{"compound": "C28H18N2O2", "space_group": "No. 14", "system": "at 6 GPa", "method": "HSE06+D3(BJ)", "computed band-gap energy [eV]": 0.5, "lab value": "C28H18N2O2 (P21/c): optical gap 1.7 eV (film, UV-vis absorption edge)"}
{"compound": "TaZnAl2", "space_group": "P4/mmm", "method": "r2SCAN", "cell volume per atom [Å³/atom]": 15}